{"compound": "Li₂RhAl", "space_group": "F4̄3m, No. 216", "method": "r²SCAN", "atomic volume [Å³ per atom]": 13.3, "measured": "volume = 13.57 Å³/atom (diffraction)"}
{"compound": "As2FeAlO6", "space_group": "R3m", "method": "PET-OMat-S (machine-learned potential)", "remark": "without LO-TO splitting", "highest phonon wavenumber at q = 0 (without LO–TO splitting) [cm⁻¹]": 756}
{"compound": "KAuS", "space_group": "Cmcm, No. 63", "method": "r²SCAN", "orientationally averaged effective hole mass (harmonic average) [m₀]": 0.907}
{"compound": "Ru₂PtNiGe₄", "space_group": "Pm, No. 6", "system": "+1.6% biaxial strain parallel to (001)", "method": "MACE-MPA-0+D3(BJ) (machine-learned potential)", "strain energy [meV atom⁻¹]": 5.543, "average in-plane stress (tensile positive) [GPa]": 3.651}